Computed values

WC predicts that cubic ordered Al0.75In0.25Sb (space group P-43m) (remark: doubtful: it includes the strain energy of another functional's geometry) has an E_mix (ref. AlSb and InSb, both F-43m) of 6.934 meV per atom. GGA-PBE gives the (11-20) surface of CoPd (space group R-3m) (6.7 Å film) a ⟨d_NN⟩ of 2.507 Å, a film thickness (nucleus to nucleus) of 5.447 Å and a shortest interatomic distance of 2.354 Å. MACE-MPA-0 (machine-learned potential) gives triclinic ordered Na3.5Li0.5B2O5 (space group P1) an E_f of -2.22 eV/atom. HSE06@PBE gives a nanosheet of trigonal WSeTe (space group P-3m1) (2 layers) an E_vac − E_CBM of 3.00 eV. PET-OMAD-S (machine-learned potential) gives a neutral tin antisite on the copper site (Sn_{Cu}) in tetragonal SnCuPF (space group P4/mmm) (32-atom cell, from the pure elements) a defect formation energy of -0.05 eV. r2SCAN+D3(BJ) gives a nanosheet of trigonal SiSSe (space group P3m1) (2 layers) (remark: doubtful) an E_vac − E_CBM of 5.47 eV. SevenNet-0 (machine-learned potential) gives a neutral Ca interstitial in CaF2 (space group Fm-3m) (24-atom cell, F-rich) a defect formation energy of 16.74 eV. rSCAN predicts that an antimony substitutional on silicon (Sb_{Si}) (site 2 of 4) in orthorhombic Si6CGe5 (space group Pmm2) (1 in 12) (remark: doubtful) has a M_tot per cell of 0.424 μB and a largest atomic spin magnetic moment of 0.085 μB. GGA-PBE gives a neutral silicon vacancy (V_{Si}) (next to 9 Si, 2 Ti and 3 Zr) in orthorhombic ordered Zr0.5Ti0.5Si2 (space group F222) (36-atom cell) a mean outward displacement of first-shell atoms from the defect site of -0.012 Å and a maximum host-atom displacement Δr_max of 0.090 Å. r2SCAN+rVV10 gives a sheet of TlGaGe2Te2 (space group R3m) (1 layer) (remark: doubtful) an E_vac − E_CBM of 4.64 eV. r²SCAN gives a neutral Al-on-Ru antisite in RuCoAl2 (space group P4/mmm) (32-atom cell, from the pure elements) a defect formation energy of 0.55 eV. GGA-PBEsol predicts that orthorhombic Ta3CN2(010) surface (space group Ama2) (13.5 Å film) has a ⟨d_NN⟩ of 2.052 Å, a film thickness (nucleus to nucleus) of 12.52 Å and a shortest interatomic distance of 1.950 Å. GGA-PBE predicts that monoclinic InGa3Al2N6 (space group Cm) has an E_f of -0.62 eV/atom. GGA-PBE gives a lead substitutional on indium (Pb_{In}) in rhombohedral InScO3 (space group R3c) (1 in 8) a M_tot per cell of 1 μB and a largest atomic spin magnetic moment of 0.146 μB. GGA-PBEsol predicts that the (001) surface of rock-salt TiN (space group Fm-3m) (10.5 Å film) has a surface energy per unit area of 1.52 J/m2. LDA predicts that a selenium substitutional on sulfur (Se_{S}) (site 1 of 3) in trigonal ordered W0.5Mo0.5S1.5Te0.5 (space group P3m1) (1 in 12) (remark: doubtful: it includes the strain energy of another functional's geometry) has a substitutional energy of 0.60 eV. GGA-PBEsol gives monoclinic GaPb2Sn2(100) surface (space group P2/c) (6.1 Å film) (remark: doubtful) a near-Fermi-level density of states (DOS, window half-width ≈ 0.2 eV) of 0.326 states/eV per atom. GGA-PBEsol gives a lithium substitutional on zinc (Li_{Zn}) in trigonal ordered Mg0.5Cd0.25Zn0.25Te (space group P3m1) (1 in 4) a lattice constant a of 4.487 Å, a c lattice constant of 14.82 Å, an average nearest-neighbor distance at the 4-coordinate dopant site of 2.739 Å and a relative variation of the volume per atom of 0.224 %. GGA-PBEsol predicts that a manganese substitutional on titanium (Mn_{Ti}) (site 3 of 3) in trigonal Ti3VAl2C2 (space group P3m1) (1 in 12) has a near-Fermi-level density of states (DOS, window half-width ≈ 0.4 eV) of 0.477 states/eV per atom, a spin polarization near the Fermi level of -0.59 %, a M_tot per cell of 0.990 μB and a largest atomic spin magnetic moment of 0.985 μB. GGA-PBE gives a neutral Pb-on-Ti antisite in tetragonal PbTiO3 (space group P4mm) (30-atom cell, from the pure elements) (remark: doubtful: it includes the strain energy of another functional's geometry) a defect formation energy of 8.34 eV. rev-vdW-DF2 gives Sn2Ge6S3Se5 (space group Pm) an electron effective mass of 0.26 m₀. GGA-PBEsol predicts that tetragonal Sc2Si3N4O3 (space group P-42_1m) has a ρ of 3.539 g/cm^3, a ⟨d_NN⟩ of 1.756 Å, a lattice constant a of 7.440 Å, a c lattice constant of 4.716 Å and a Sc–neighbour distance averaged over the 9 closest atoms of 2.450 Å. HSE06@PBE gives a nanosheet of trigonal ordered GaTe0.5Se0.5 (space group P3m1) (3 layers) (remark: doubtful) a VBM depth below vacuum of 4.76 eV. GFN1-xTB (tight binding) gives a neutral Se vacancy in W3MoS7Se (space group P3m1) (48-atom cell) a calculated widest gap in the density of states around E_F of 0.396 eV and a calculated E_LUMO − E_HOMO of 0.396 eV. GGA-PBE predicts that a neutral tin antisite on the lead site (Sn_{Pb}) in rhombohedral PbSnS2 (space group R-3m) (28-atom cell) has a mean outward displacement of first-shell atoms from the defect site of -0.050 Å and a maximum host-atom displacement Δr_max of 0.052 Å. GGA-PBEsol gives a neutral O interstitial in alpha-Ga2O3 (space group R-3c) (40-atom cell, Ga-rich) a defect formation energy of 6.09 eV. r²SCAN predicts that monoclinic ordered GaTe0.25Se0.75 (space group P2/m) has a calculated band gap E_g of 0.89 eV. GGA-PBE predicts that tetragonal Ti2NbN3(001) surface (space group I4/mmm) (19.2 Å film) has a work function of 3.18 eV. HSE06@PBE gives sphalerite-type CdTe(110) surface (9.3 Å film) a calculated band gap E_g of 2.01 eV. When bulk CdTe (F-43m) is measured, the band gap is 1.5 eV (single crystal, 300 K, photoacoustic absorption edge). r2SCAN+rVV10 gives a nanosheet of monoclinic TaWMoS6 (space group Cm) (1 layer) a work function of 5.92 eV. vdW-DF2 gives orthorhombic TaMoC2(100) surface (space group Imm2) (5.9 Å film) a work function of 4.02 eV. r2SCAN+rVV10 predicts that a nanosheet of monoclinic ordered GeSb2Se0.5Te3.5 (space group Cm) (1 layer) (remark: doubtful) has an E_vac − E_CBM of 4.76 eV.